First-principles data

Task: estimate the RS-DDH result for ordered Cd0.75Zn0.25Te (Cm).
Answer: theoretical electronic band gap 1.6 eV

Q: What does r2SCAN meta-GGA give for Cd3MgS2Te2 (Pm) (remark: without LO-TO splitting)?
A: The ω_max(Γ) is 338 cm-1.

Task: estimate the SCAN+rVV10 result for LiS8 (P-1) (remark: doubtful: the cells may differ in a second way, such as a distortion that only some of them made, so their differences needn't come from the stated change).
Answer: mean density of states in a window of roughly ±0.2 eV centred on EF 0.231 states/eV per atom

Task: estimate the r2SCAN+SOC result for AgGa4AlTe8 (P-42m).
Answer: volume 32 Å³ per atom

Task: estimate the DFT-LDA result for CsRbK2ZnSb2 (R3m).
Answer: elastic Debye temperature θD 103.5 K

Task: estimate the r2SCAN meta-GGA result for Cu5W (R32) (in the WPt5 lattice).
Answer: spin polarization around the Fermi energy 25.65 % and maximum atom-resolved spin moment 1.138 μ_B

Q: What does PET-OMat-S (machine-learned potential) give for Ta3Cr2 (I4/mmm)?
A: The second-order elastic constant C44 is 42.37 GPa, the Voigt-Reuss-Hill Poisson ratio ν_VRH is 0.372, the longitudinal acoustic velocity (polycrystalline average) is 4.558 km/s, the vt (polycrystal) is 2.060 km/s and the elastic Debye temperature θD is 277.1 K.

Task: estimate the r2SCAN meta-GGA result for AuMoTi (P4/nmm) (in the TiNbAu lattice).
Answer: ρ0 × λ (∥ c) 18.54 10⁻¹⁶ Ω m²

Task: estimate the MS-PBEl result for ScNbO4 (C2/m) (remark: doubtful: it includes the strain energy of another functional's geometry).
Answer: formation energy from the elements -3.1 eV atom⁻¹

Task: estimate the r2SCAN meta-GGA result for EuPdZnAl2 (Fmm2).
Answer: volume 20 Å³ per atom

Task: estimate the PET-OMAD-S+D3(BJ) (machine-learned potential) result for ordered BaS0.5Se0.5 (R-3m) (-0.8% strain applied along the [0001] axis).
Answer: energy difference ΔE with respect to the unstrained lattice 0.266 meV/atom and uniaxial stress (+ tensile, − compressive) -0.312 GPa

Task: estimate the r2SCAN meta-GGA result for AlO7Si2Y (C2).
Answer: mass density 3.927 g/cc, average nearest-neighbor distance ⟨dNN⟩ 1.697 Å, unit-cell parameter a 6.526 Å, b lattice parameter 8.219 Å, length of lattice vector c 4.551 Å and lattice angle β of the conventional cell 100.2 deg

Q: What does WC give for CaPt3SrZn (R3m) (under an applied pressure of 20 GPa)?
A: The theoretical electronic band gap is 0.0 eV.

Q: What does PET-OMAD-S (machine-learned potential) give for HgPb3Te4 (C2/m) (remark: without LO-TO splitting)?
A: The ω_max(Γ) is 109 cm-1.

Task: estimate the r2SCAN+D3(BJ)-ATM result for ZnCN2 (I-42d) (-1.5% uniaxial strain along [110]).
Answer: theoretical electronic band gap 3.9 eV
Experiment gives unstrained ZnCN2 (I-42d) a band gap of 4.32 eV (indirect gap).

Task: estimate the HSE06 hybrid DFT result for gamma′-AlNi3.
Answer: net magnetization 0.3 μB per atom
Experimentally, AlNi3 (Pm-3m) has a saturation moment per atom of 0.0575 μB (L12).